Calculated properties

Within PBE, trigonal Sn₂Ge₅Si₅ (P3m1, no. 156) is found to have a lattice constant a of 4.096 Å and a lattice constant c of 20.07 Å.

tetragonal NiLaBN (P4/nmm, no. 129) was studied in PBE, where its lattice constant a equals 3.749 Å, its lattice constant c equals 7.455 Å, its density equals 7.048 g/cm³, its mean distance to the nearest neighbour equals 1.896 Å and its shortest distance between two atoms equals 1.448 Å. Measurements on it find a = 3.72, c = 7.59 Å.

Within PBE, S substituting for Cl (9-fold site) in BaSrF2Cl2 (Imma) (1 in 8) is found to have a lattice constant a of 6.066 Å, a lattice constant b of 6.128 Å, a lattice constant c of 14.45 Å, a mean distance from the doped site to its 9 nearest neighbours of 3.217 Å and a change in volume per atom of 0.457 %.

Sb substituting for Ge in WGeSi (I4mm) (1 in 9) was studied in PBEsol, where its lattice constant a equals 3.272 Å, its lattice constant c equals 8.087 Å, its mean distance from the doped site to its 10 nearest neighbours equals 2.734 Å and its change in volume per atom equals 2.032 %.

Within r2SCAN, Nb_Ti (site 2 of 2) in rhombohedral Ti₃Hf₂CN₄ (R-3m, no. 166) (1/12 substitution) is found to have a lattice constant a of 3.118 Å, a lattice constant c of 37.74 Å, a mean distance from the doped site to its 6 nearest neighbours of 2.203 Å and a change in volume per atom of 0.589 %.

Ta_Nb (site 4 of 4) in trigonal ordered NbSe₁.₇₅Te₀.₂₅ (P3m1, no. 156) (1/12 substitution) was studied in PBE+D3(BJ), where its lattice constant a equals 3.447 Å, its lattice constant c equals 24.84 Å, its mean distance from the doped site to its 6 nearest neighbours equals 2.595 Å and its change in volume per atom equals 0.110 %.

Te substituting for Se (next to 3 Sn) in HfSnS2Se2 (P3m1) (1 in 8) was studied in r2SCAN+D3(BJ), where its lattice constant a equals 3.734 Å, its lattice constant c equals 12.37 Å, its mean distance from the doped site to its 3 nearest neighbours equals 2.849 Å and its change in volume per atom equals 1.998 %.

Within LDA, P_N (site 2 of 2) in trigonal WHfN (P31m, no. 157) (1/9 substitution) is found to have a lattice constant a of 5.406 Å, a lattice constant c of 4.801 Å, a mean distance from the doped site to its 6 nearest neighbours of 2.529 Å and a change in volume per atom of 3.651 %.

Within PBE, Ta substituting for Ti in Ti (Fm-3m) (1 in 27) is found to have a lattice constant a of 4.112 Å, a mean distance from the doped site to its 12 nearest neighbours of 2.914 Å and a change in volume per atom of 0.226 %.

A (100) film of InGaAlAs3 (about 8 Å thick ({100} on the underlying tetragonal axes)) was studied in PBEsol, where its lattice constant a equals 4.116 Å, its lattice constant b equals 17.44 Å, its mean distance to the nearest neighbour equals 2.477 Å and its height between the outermost atoms equals 6.780 Å.

CoRh (P4/mmm) was studied in PBE, where its lattice constant a equals 2.659 Å, its lattice constant c equals 10.68 Å, its density equals 10.68 g/cm³, its mean distance to the nearest neighbour equals 2.543 Å and its shortest distance between two atoms equals 2.461 Å.

O_N in rhombohedral ordered In₀.₅Al₀.₅N (R-3m, no. 166) (1/14 substitution) was studied in PBE, where its lattice constant a equals 3.112 Å, its lattice constant c equals 15.59 Å, its mean distance from the doped site to its 6 nearest neighbours equals 2.276 Å and its change in volume per atom equals 1.663 %.

Within PBE+D3(BJ), NbSnS4 (P2/m) is found to have a lattice constant a of 5.594 Å, a lattice constant b of 3.504 Å, a lattice constant c of 6.442 Å, a density of 4.470 g/cm³, a mean distance to the nearest neighbour of 2.492 Å and a β of the conventional cell of 90.70 °.

Co_Ga in trigonal GaPdLiCl₆ (P-31c, no. 163) (1/4 substitution) was studied in PBEsol, where its lattice constant a equals 6.037 Å, its lattice constant c equals 10.91 Å, its mean distance from the doped site to its 6 nearest neighbours equals 2.256 Å and its change in volume per atom equals -1.977 %.

Sc3V3Tl2C2 (P-4m2) was studied in PBE, where its lattice constant a equals 4.339 Å and its lattice constant c equals 8.572 Å.

Mo_Ta in hexagonal TaTiSi₂ (P-6m2, no. 187) (1/9 substitution) was studied in r2SCAN (remark: doubtful: the cells may differ in a second way, such as a distortion that only some of them made, so their differences needn't come from the stated change), where its lattice constant a equals 2.959 Å.